Calculated properties

At the PBEsol level, Mn3 O6 Se1 (R3, no. 146) (on the lattice of Mn3TeO6) shows an average nearest-neighbor distance of 1.894 Å and an average distance from the Se site to its 6 nearest neighbors of 2.092 Å. At the GFN1-xTB (tight binding) level, Pb3 Se2 Te1 (Immm, no. 71) (-0.8% uniaxial strain along [010]) shows a volume per atom of 27 Å³/atom. According to r2SCAN, C2 N3 Ti5 (C2/m, no. 12) (+1.5% biaxial strain in the (001) plane, other dimensions held) has a N(E) within ~0.2 eV of EF of 0.346 states/eV per atom, a strain energy of 9.002 meV per atom and a mean in-plane stress σ∥ (positive = tensile) of 9.842 GPa. At the PBEsol level, Mo1 Ru2 Ti1 (P4/mmm, no. 123) (on the lattice of TiNbRu2) shows a N(E) within ~0.2 eV of EF of 0.873 states/eV per atom and an average vF of 3.399 10⁵ m/s. According to revPBE, In1 N1 Zn2 (Cmcm, no. 63) has a N(E) within ~0.2 eV of EF of 0.227 states/eV per atom. According to PBEsol, La2YAlO6 (P4/mmm) has a volumetric mass density of 6.159 g/cm^3, an average nearest-neighbor distance of 2.105 Å, a cell length a of 4.095 Å, a unit cell dimension c of 7.872 Å and an average distance from the Y site to its 6 nearest neighbors of 2.088 Å. According to PBE, a sheet of In5GaSe6 (+4.8% biaxial strain in its plane) has a theoretical min. direct gap of 0.840 eV. Experiment gives PbTiO3 (Pm-3m) a C11 of 234 GPa (cubic paraelectric, 783 K). Experiment gives PbTiO3 (P4mm) a Young's modulus of 81 GPa (298 K). According to r2SCAN, cubic PbTiO3 (Pm-3m) has a mh* (harmonic average over directions) of 0.452 m0, a G_VRH of 103.0 GPa, a Hill Young's modulus EH of 262.3 GPa, a stiffness matrix element C11 of 320.2 GPa and a stiffness matrix element C12 of 128.4 GPa. At the PBE level, Ga2AlPAs2 (Imm2) shows a cell length a of 4.009 Å, a b-axis lattice constant of 4.011 Å, a unit cell dimension c of 16.95 Å, a volumetric mass density of 4.231 g/cm^3 and an average nearest-neighbor distance of 2.441 Å. According to HSE06@PBE, Hf1 O2 Pb1 S1 (P4/mmm, no. 123) (at 2.5 GPa) has a theoretical min. direct gap of 1.963 eV. At the r2SCAN level, O4 Si1 Ti1 (Ima2, no. 46) (at 3 GPa) shows a volume per atom of 17 Å³/atom. As measured, Bi1 Cl1 Te1 (hexagonal layered low-pressure phase, P63mc) has a = 4.245, c = 12.399 Å (single crystal, single-crystal XRD). At the PBE+D3(BJ) level, Bi1 Cl1 Te1 (P63mc, no. 186) (+1% biaxial strain in the (0001) plane) shows a cell length a of 4.287 Å, a unit cell dimension c of 12.31 Å, a volumetric mass density of 6.306 g/cm^3, an average nearest-neighbor distance of 2.996 Å, a distance from bismuth to the closest atom in its first coordination shell of 2.981 Å and a longest Bi bond length in the first coordination shell of 3.027 Å. At the PBE level, Al1 As2 Cu1 Zn1 (Pmmm, no. 47) shows a ΔEf of 0.1 eV/atom. Experiment gives LiBr (Fm-3m) an electronic permittivity of 3.16 (293 K) and a refractive index of 1.784 (cubic, at 589 nm). According to PBEsol, NaCl-type LiBr has an average high-frequency dielectric constant of 3.543, a long-wavelength index of refraction (isotropic average) of 1.882 and a birefringence (ne − no) of 0.000. At the LDA level, O4 Sc1 Ta1 (Pmn21, no. 31) shows a theoretical energy gap of 4.0 eV. According to PET-OMat-S (machine-learned potential), Pt4 Sc1 Zr1 (F-43m, no. 216) has a K0 of 192 GPa. At the HSE06 level, Cr1 Mo3 O12 (Pm, no. 6) (+1% uniaxial strain along [010]) shows a theoretical energy gap of 2.2 eV. As measured, MgO (rocksalt, Fm-3m) has a highest zone-centre phonon of 396 cm⁻¹ (single crystal, 300 K, infrared spectroscopic ellipsometry). At the PBE level, zincblende MgO (remark: without LO-TO splitting) shows a highest phonon wavenumber at q = 0 (without LO–TO splitting) of 484 cm-1. At the PBE+U level, Al2 Bi2 Co2 O9 (Pbam, no. 55) shows a volume per atom of 12 Å³/atom. At the PBE level, Lu4InNbO10 (Cc) shows a volumetric mass density of 7.048 g/cm^3, an average nearest-neighbor distance of 2.025 Å, a cell length a of 15.07 Å, a b-axis lattice constant of 7.115 Å, a unit cell dimension c of 10.96 Å and an angle β between the conventional lattice vectors a and c of 121.1 degrees. According to PET-OMat-S+D3(BJ) (machine-learned potential), Li2 Nb1 O6 Ta1 (R3, no. 146) (+1.2% uniaxial strain along [11-20]) has a volume per atom of 11 Å³/atom. At the WC level, Cs3 Nb1 O8 (I-42m, no. 121) shows a theoretical min. direct gap of 3.027 eV. According to PBEsol, Sn2CdIn (Fm-3m) (remark: doubtful) has an average vF of 8.788 10⁵ m/s. According to PBEsol, Ge3 Si11 (Imm2, no. 44) (at 6 GPa) has a volume per atom of 19 Å³/atom. According to rev-vdW-DF2, ordered MoSe0.5Te1.5 (P-6m2, no. 187) (-3% biaxial strain in the (0001) plane) has a cell length a of 3.371 Å, a unit cell dimension c of 28.04 Å, a volumetric mass density of 7.866 g/cm^3, an average nearest-neighbor distance of 2.654 Å, a distance from molybdenum to the closest atom in its first coordination shell of 2.546 Å and a longest Mo bond length in the first coordination shell of 2.714 Å. According to MACE-MPA-0 (machine-learned potential), Ge4 Ni1 Pt3 Zr4 (R3m, no. 160) has a lowest ω_opt(Γ) (< 0 if imaginary) of 50.19 cm-1. According to PBE, Al1 Ga2 N1 P2 (Imm2, no. 44) (at 20 GPa) has a theoretical energy gap of 0.6 eV. According to PBE, FeCo3B2 (Fmm2) has a volume per atom of 9 Å³/atom. At the PBEsol level, Cr1 F3 Li1 (P213, no. 198) shows a N(E) within ~0.4 eV of EF of 0.328 states/eV per atom, a spin polarization near EF of 100 % and a largest single-site spin moment (m_max) of 3.177 Bohr magnetons. At the vdW-DF level, Al2 Ba1 Hf1 O6 (R32, no. 155) shows a mh* (harmonic average over directions) of 1.091 m0. Experiment gives Zr (Im-3m) at ambient pressure a volume of 23.72 Å³/atom (diffraction). At the rSCAN level, beta-Zr (Im-3m) (at 0.5 GPa) shows a volume per atom of 23 Å³/atom. According to PBE, Cu1 O6 Pb2 Zn1 (R3, no. 146) (remark: doubtful) has a N(E) within ~0.2 eV of EF of 0.319 states/eV per atom and a largest single-site spin moment (m_max) of 0.632 Bohr magnetons.